| Formula | Space group | Case | Method | Remark | Result | experimental value |
|---|---|---|---|---|---|---|
| FeCo2PdN | No. 123 | - | LDA | - | total magnetic moment per atom 1.16 μB per atom | - |
| rhombohedral S | No. 148 | at 2 GPa | r2SCAN+D3(BJ) | - | V/N 20.8 Å^3/atom | S (R-3) at ambient pressure: volume 24.10 Å³/atom (diffraction) |
| ordered In0.6Al0.4P0.6As0.4 | No. 160 | - | PET-MAD-S 1.6 (machine-learned potential) | without LO-TO splitting | top zone-centre optical mode 432 cm⁻¹ | - |
| C15 TaV2 | - | - | PBEsol | without LO-TO splitting | top zone-centre optical mode 372 cm⁻¹ | - |
| ordered GaP0.8Sb0.2 | No. 44 | - | PBEsol | - | reciprocal of the direction-averaged inverse hole effective mass 0.273 m_e; arithmetic mean of the Voigt and Reuss shear moduli 47.34 GPa; modulus of elasticity (Hill average) 117.6 GPa; Hill-averaged Poisson ratio 0.242; Vickers hardness (empirical model) 7.148 GPa | - |
| rock-salt GeC | Fm-3m | - | r2SCAN | - | ρ 6.848 g/cm³; average distance from each atom to its closest neighbor 2.173 Å; unit cell dimension a 4.346 Å; shortest Ge–X distance (X any atom) 2.173 Å | - |
| ordered Cd0.75Hg0.25S0.25Se0.75 | No. 6 | - | WC | doubtful: it includes the strain energy of another functional's geometry | E_mix (ref. Cd4SSe3 and Hg4SSe3, both Pm) 6.106 meV per atom | - |
| CdTe5 | No. 10 | - | r2SCAN | - | incompressibility 29 GPa | - |